Crystal & Space group & System & observed & Functional & Remark & Result \\
\hline
Al8AsP4Sb3 & R3m & - & - & DFT (PBE) & doubtful: it includes the strain energy of another functional's geometry & Al2PAs–Al2PSb mixing energy (R3m endmembers as reference) 8.342 meV atom⁻¹ \\
FeCoP & P-62m & - & - & PET-OMat-S (machine-learned potential) & - & heat of formation -0.53 eV atom⁻¹ \\
Ge2Si4TaW2 & Cm & - & - & DFT (PBEsol) & - & electronic density of states near the Fermi level (within about 0.2 eV) 0.284 states/eV per atom \\
KLi2PS4 & I-42m & (100) surface, 13.0 Å film & - & DFT (PBEsol) & - & ionization energy 5.67 eV \\
rocksalt rubidium bromide(0 0 1) slab & Fm-3m & t_film = 17.0 Å & - & PET-MAD-S 1.6 (machine-learned potential) & - & specific surface energy 0.13 J/m² \\
tantalum metal & - & (111)-oriented film, ~10 Å thick, outermost Ta replaced by Au & - & DFT-LDA & - & work function 4.95 eV \\
MnFeCo2B2 & Fmm2 & - & - & DFT (PBEsol) & - & net spin moment 0.78 μ_B/atom \\
SeTeTi & P3m1 & 2D slab, 3-layer & - & rev-vdW-DF2 & - & calculated bandgap energy 0.00 eV \\
BaCl2F2Sr & Imma & - & - & HSE06@PBE & - & calculated bandgap energy 7.09 eV \\
B1 gallium(III) nitride(0 0 1) slab & - & t_film = 8.5 Å & - & DFT (PBE) & - & mean NN distance 2.109 angstrom; slab thickness between the outermost nuclei 6.421 angstrom; shortest nearest-neighbor distance 2.090 angstrom \\
antimonselite (antimony(III) selenide) & - & 2D slab, 2-layer & Sb2Se3 (orthorhombic, Pbnm setting, Pnma): ionisation energy 5.13 eV ((100) face, XPS valence band edge and secondary electron cut-off) & HSE06@PBE & - & ionization energy 5.46 eV \\
O6SnTiZn2 & R3 & - & - & DFT-LDA & - & volume 10.5 Å3/atom \\
N2TaTi & P-3m1 & neutral N vacancy defect, supercell of 36 atoms & - & r2SCAN+SOC & - & electronic density of states near the Fermi level (within about 0.4 eV) 0.547 states/eV per atom \\
La5LuO9 & Cm & - & - & HSE06@PBE & - & calculated maximum bandgap in the neighbourhood of the Fermi energy 5.674 eV; calculated E_gap (HOMO-LUMO) 5.674 eV \\
orthorhombic lead dichloride(0 1 0) slab & - & t_film = 6.7 Å & - & HSE06@PBE & - & ionization energy 7.97 eV \\
As2Ga3In3P4 & P3m1 & Se incorporated on the As sublattice (next to 4 In), substituted fraction x = 1/6 & - & DFT (PBE) & - & energy of substitution -0.10 eV \\